ScMnAu4 (P4/mmm) by HSEsol → computed electronic band gap 0.0 eV
rock-salt GaTe, under uniaxial strain of -3% in the [111] direction, other dimensions fixed by HISS+SOC → computed electronic band gap 0.0 eV; vs experiment: unstrained GaTe (layered, C2/m): band gap = 1.8 eV (0 K)
monoclinic ordered LiGaS₀.₅Se₁.₅ (C2) by HSEsol → computed electronic band gap 3.4 eV
tetragonal silver zinc gallium selenide (AgZn₂GaSe₄) (I-42m), under uniaxial strain of +2.4% in the [110] direction, other dimensions fixed by HSE → computed electronic band gap 1.7 eV
rhombohedral ordered Ga₀.₂₅Al₀.₇₅N (R3m), +1% equibiaxial strain in (0001) by RS-DDH → computed electronic band gap 4.8 eV; vs experiment: Ga0.25Al0.75N (alloy, wurtzite, P63mc): band gap = 5.25 eV (film, 300 K, deep-UV photoluminescence)
tetragonal ordered Ba₀.₅Sr₀.₅F₂ (P4/nmm), 2/2 superlattice by r²SCAN → computed electronic band gap 7.3 eV
Na3As-type Na₃Sb by HSE → computed electronic band gap 1.1 eV; vs experiment: band gap = 1.1 eV (hexagonal, n-type photocathode)
monoclinic SrAu₂GeS₂Se₂ (C2) by HISS → computed electronic band gap 2.3 eV
hexagonal intermetallic Sr₂PdGa₃ (P-6m2) by vdW-DF3-opt1 → computed electronic band gap 0.0 eV
trigonal radium barium selenide (RaBa₂Se₃) (P-3m1) by HSE → computed electronic band gap 2.9 eV
rhombohedral intermetallic Sr₂Y (R-3m) by HISS → computed electronic band gap 0.0 eV
trigonal tin bismuth selenide (SnBi₄Se₇) (P-3m1), with the lattice vectors of SnBi₄S₇ by HSE → computed electronic band gap 0.4 eV
cubic intermetallic SrPt₄In (F-43m) by HISS+SOC → computed electronic band gap 0.0 eV
cubic Ca₃PBr₃ (Pm-3m) by HSEsol → computed electronic band gap 2.5 eV
monoclinic potassium magnesium copper sulfide (KMgCuS₂) (P2/c), external pressure of 1.5 GPa by DFT-LDA → computed electronic band gap 2.2 eV
B3N2P (Imm2), -1.5% biaxial strain in the (100) plane by WC → computed electronic band gap 0.8 eV
orthorhombic ordered Mg₀.₅Zn₀.₅Te (Pmc2₁) by PBE0 → computed electronic band gap 3.2 eV
tetragonal ordered InP₀.₅As₀.₂₅Sb₀.₂₅ (I-4) by r²SCAN → computed electronic band gap 0.4 eV
LaYMn2Co2P4 (C222) by OFR2 → computed electronic band gap 0.0 eV
trigonal ordered Cs₀.₅Na₂.₅Bi (P3m1) by HSE03 → computed electronic band gap 0.0 eV
hexagonal niobium sulfide (NbS) (P6₃/mmc), initial structure: wurtzite by GAM → computed electronic band gap 0.0 eV
orthorhombic Pb₆S₂TeSe₃ (Amm2) by GW (G0W0 from r2SCAN) → computed electronic band gap 0.8 eV
orthorhombic strontium cadmium copper oxide (SrCdCu₄O₆) (Pmm2), +3.6% biaxial strain in (001), no Poisson relaxation by WC → computed electronic band gap 0.0 eV
ScZrZn2 (P4/mmm) by GGA-PBEsol → computed electronic band gap 0.0 eV
orthorhombic cesium potassium silver arsenide (CsKAgAs) (Ama2) by DD-RSH-CAM → computed electronic band gap 2.0 eV
CuAu-ordered InCuS2 (P-4m2) by CAM-B3LYP+SOC → computed electronic band gap 3.9 eV; vs experiment: InCuS2 (chalcopyrite, I-42d): band gap = 1.5 eV
rhombohedral lanthanum cobalt oxide (LaCoO₃) (R-3c) by r2SCAN+SOC → computed electronic band gap 0.4 eV; vs experiment: band gap = 0.3 eV (at an unstated temperature, by optical conductivity)
rhombohedral CdInPSe (R3m), under uniaxial strain of -4.5% in the [0001] direction, other dimensions fixed by MVS → computed electronic band gap 1.8 eV
trigonal NbMoS₃Se (P3m1) by DFT-LDA → computed electronic band gap 0.0 eV
monoclinic yttrium zirconium antimonide (YZrSb₂) (C2/m) by vdW-DF3-opt1 → computed electronic band gap 0.0 eV
monoclinic BiSb₃SeTe₅ (Cm) by r2SCAN+rVV10 → computed electronic band gap 0.2 eV
monoclinic Ge₇C (Cm), with the lattice vectors of Si₇C by HSE → computed electronic band gap 0.0 eV